1. orthorhombic FePtPd in Imm2, #44: EAM (force field) isotropic shear modulus μ (Hill approximation) 63.82 GPa, isotropic Young's modulus in the Voigt–Reuss–Hill (VRH) scheme 175.6 GPa, Poisson's ratio (Hill) 0.376, longitudinal sound speed in the polycrystalline material 4.681 km/s, polycrystalline transverse sound velocity 2.086 km/s, Debye temperature from elastic constants 294.4 K
2. orthorhombic Li<sub>2</sub>Sr<sub>2</sub>PAs in Pmm2, #25: PET-MAD-S 1.6 (machine-learned potential) isotropic shear modulus μ (Hill approximation) 27.07 GPa, isotropic Young's modulus in the Voigt–Reuss–Hill (VRH) scheme 66.80 GPa, Poisson's ratio (Hill) 0.234, longitudinal sound speed in the polycrystalline material 4.716 km/s, polycrystalline transverse sound velocity 2.780 km/s, Debye temperature from elastic constants 321.1 K
3. fluorite-type GeO<sub>2</sub>: WC (remark: doubtful) near-Fermi-level density of states (DOS, window half-width ≈ 0.2 eV) 0.047 states/eV per atom
4. rhombohedral BaHgF<sub>4</sub> in R-3m, #166, at 8 GPa: DFT-PBEsol cell volume per atom 15.5 Å³ per atom
5. rhombohedral TiWNbC<sub>2</sub> in R3m, #160: DFT-r2SCAN cell volume per atom 12.1 Å³ per atom
6. wurtzite AlSb in P6<sub>3</sub>mc, #186: DFT-r2SCAN isotropic shear modulus μ (Hill approximation) 31.74 GPa, isotropic Young's modulus in the Voigt–Reuss–Hill (VRH) scheme 80.04 GPa, C11 102.6 GPa, C12 37.31 GPa, C13 25.80 GPa [observed: AlSb (F-43m): shear modulus = 31.9 GPa; AlSb (zincblende, F-43m): Young's modulus = 79.4 GPa (isotropic polycrystal average)]
7. tetragonal InPS<sub>4</sub> in I-4, #82, at 1 GPa: PBEsol+D3(BJ) electron effective mass m* 0.39 m_e
8. PtAg in P-6m2, +2.25% uniaxial strain along [0001], other dimensions held: EAM (force field) strain energy 6.190 meV atom⁻¹, applied uniaxial stress (σ > 0 for tension) 5.428 GPa
9. rhombohedral Y<sub>2</sub>O<sub>3</sub> in R-3c, #167, +1.5% biaxial strain in the (0001) plane: DFT-PBEsol strain energy 6.172 meV atom⁻¹, average in-plane stress (tensile positive) 4.573 GPa
10. RuSnSr₂O₆ in I4/m, no. 87: DFT-PBEsol near-Fermi-level density of states (DOS, window half-width ≈ 0.2 eV) 0.497 states/eV per atom, near-E<sub>F</sub> spin polarization -99.51 %, largest local magnetic moment (spin contribution) 1.373 μ_B
11. orthorhombic Si<sub>2</sub>GeO<sub>6</sub> in C222, #21: DFT (LDA) calculated band gap 4.66 eV
12. rhombohedral ZnSiN<sub>2</sub> in R3m, #160, -1.2% biaxial strain in the (0001) plane: DFT (LDA) cell volume per atom 10.1 Å³ per atom
13. SnGe<sub>3</sub>Se<sub>4</sub>, nanosheet, +1.6% biaxial strain in its plane: DFT-PBE electron effective mass m* 0.22 m_e
14. Ti3MoAl8 in Amm2, +0.75% uniaxial strain along [100]: DFT (LDA) near-Fermi-level density of states (DOS, window half-width ≈ 0.4 eV) 0.574 states/eV per atom
15. PbZnSnSe4 in I-4: r2SCAN+rVV10 electron effective mass m* 0.56 m_e
16. GeSb<sub>2</sub>SeTe<sub>3</sub>, nanosheet, +1% uniaxial strain along a shortest lattice vector, other dimensions held: DFT-PBE (remark: doubtful) electron affinity (EA) 4.78 eV
17. Ba2LaCu3O7 in Pmmm, -2% biaxial strain in the (001) plane: DFT-r2SCAN (remark: doubtful) strain energy 10.64 meV atom⁻¹
18. monoclinic InAlB<sub>2</sub>N<sub>4</sub> in Pm, #6, +2% biaxial strain in the (010) plane: DFT-r2SCAN strain energy 11.14 meV atom⁻¹, average in-plane stress (tensile positive) 8.722 GPa
19. hexagonal InAlGe in P6<sub>3</sub>/mmc, #194, at 2 GPa: SevenNet-l3i5 (machine-learned potential) cell volume per atom 22.1 Å³ per atom
20. CuAu-type CuInSe<sub>2</sub>, +3% uniaxial strain along [001]: DFT-PBE unit cell dimension a 4.129 Å, lattice parameter c 6.009 Å, density 5.452 g/cm3, average nearest-neighbor distance 2.505 Å, shortest Cu–neighbor distance in the first coordination shell 2.453 Å, longest Cu–X distance (X = first-shell neighbor) 2.453 Å [observed: unstrained CuInSe2 (chalcopyrite, I-42d): density = 5.77 g/cm³]
21. monoclinic Cd<sub>3</sub>HgZnS<sub>5</sub> in Cm, #8: DFT-PBEsol electron effective mass m* 0.09 m_e
22. orthorhombic VNbO<sub>4</sub> in Cmmm, #65: DFT-PBE unit cell dimension a 6.624 Å, lattice parameter b 6.731 Å, lattice parameter c 3.001 Å, density 5.158 g/cm3, average nearest-neighbor distance 2.000 Å, shortest Nb–neighbor distance in the first coordination shell 2.006 Å
23. orthorhombic Zr<sub>2</sub>VRu<sub>3</sub>Si<sub>3</sub> in Amm2, #38, +1.5% uniaxial strain along [001]: DFT-PBEsol net magnetic moment μ 0.13 Bohr magnetons per atom
24. orthorhombic Al<sub>3</sub>P<sub>2</sub>As in Imm2, #44: DFT-r2SCAN cell volume per atom 21.2 Å³ per atom
25. As3InS3Se3 in R3m: DFT (LDA) cell volume per atom 20.9 Å³ per atom
26. cubic BeO in F-43m, #216: DFT-PBEsol (remark: doubtful: it includes the strain energy of another functional's geometry) energy difference ΔE with respect to the P42/mnm phase -12.00 meV atom⁻¹
27. NbWS<sub>4</sub>, nanosheet, +1.6% biaxial strain in its plane: DFT-r2SCAN near-Fermi-level density of states (DOS, window half-width ≈ 0.2 eV) 0.370 states/eV per atom, strain energy 8.338 meV atom⁻¹, average in-plane stress (tensile positive) 2.558 N/m
28. B11 TiAg in P4/nmm, +1.5% uniaxial strain along [100]: TPSS cell volume per atom 17.1 Å³ per atom [observed: unstrained TiAg (P4/mmm): volume = 17.17 Å³/atom (diffraction)]
29. monoclinic Hf<sub>3</sub>ZrO<sub>8</sub> in C2/m, #12, -2% biaxial strain in the (001) plane: DFT (LDA) unit cell dimension a 9.386 Å, lattice parameter b 6.255 Å, lattice parameter c 4.913 Å, density 8.689 g/cm3, average nearest-neighbor distance 2.054 Å, shortest O–neighbor distance in the first coordination shell 2.052 Å
30. monoclinic HfVNb<sub>2</sub>N<sub>4</sub> in P2/m, #10, +1.6% biaxial strain in the (100) plane, other dimensions held: DFT (LDA) near-Fermi-level density of states (DOS, window half-width ≈ 0.2 eV) 0.568 states/eV per atom, strain energy 11.15 meV atom⁻¹, average in-plane stress (tensile positive) 11.03 GPa
31. rhombohedral RbO<sub>3</sub>Cl in R3m, #160, +1.6% uniaxial strain along [1-100]: GW (G0W0@PBE) calculated E<sub>g</sub> (direct) 8.790 eV
32. monoclinic CoPd<sub>3</sub>GeSi<sub>3</sub> in Pm, #6, +2% biaxial strain in the (001) plane: PET-MAD-S 1.6 (machine-learned potential) cell volume per atom 14.5 Å³ per atom